First-principles data

At the PBE+D3(BJ) level, trigonal Te (P3221) shows a shear modulus (VRH average) of 25.84 GPa, an E_VRH of 63.44 GPa, a C11 of 59.62 GPa, a C12 of 12.67 GPa, a C13 of 34.88 GPa and a C33 of 89.61 GPa. In experiments on Te (P3221), the shear modulus is 16.7 GPa (polycrystal, 298 K), the Young's modulus is 41 GPa, the C11 is 32.7 GPa (trigonal, single crystal, constant electric field), the C12 is 8.6 GPa (trigonal, adiabatic), the C13 is 26 GPa and the C33 is 72.2 GPa (single crystal, 295 K, sound velocity).

At the optB88-vdW level, orthorhombic SiGe (Pmm2) shows a shear modulus (VRH average) of 56.00 GPa and an E_VRH of 133.3 GPa.